{"formula": "PbTa2O6", "sg": "C2/m", "xc": "HSEsol", "electron effective mass m* [m₀]": 0.91}
{"formula": "PbZn3TeS3", "sg": "Pm", "xc": "LDA", "electron effective mass m* [m₀]": 0.33}
{"formula": "scandium yttrium bismuth oxide (Sc6YBiO12)", "sg": "R-3", "xc": "PBEsol", "remark": "doubtful: two programs disagree under PBEsol", "electron effective mass m* [m₀]": 3.51}
{"formula": "lithium oxide", "sg": "Fm-3m", "case": "uniaxial [001] strain of +4.5%, laterally clamped", "xc": "BLYP", "remark": "without LO-TO splitting", "maximum zone-center phonon frequency (no LO-TO splitting) [cm⁻¹]": 510, "lab value": "unstrained Li2O (antifluorite, Fm-3m): highest zone-centre phonon = 520 cm⁻¹ (powder, Raman spectroscopy)"}
{"formula": "Al5P4Sb", "sg": "I-4", "case": "-4.5% biaxial strain in the (001) plane", "xc": "GFN1-xTB (tight binding)", "elastic strain energy [meV per atom]": 30.34, "average in-plane stress (σxx + σyy)/2 (tensile > 0) [GPa]": -5.280}
{"formula": "Y-Rh-In compound Y2Rh2In", "sg": "Immm", "xc": "PET-OMat-S (machine-learned potential)", "remark": "without LO-TO splitting", "maximum zone-center phonon frequency (no LO-TO splitting) [cm⁻¹]": 187}
{"formula": "SrHg2Ga2", "sg": "I4/mmm", "xc": "HSE06", "E_form [eV atom⁻¹]": -0.35}
{"formula": "BeCuAgGeS4", "sg": "I-4", "xc": "HSE06", "theoretical bandgap [eV]": 1.71}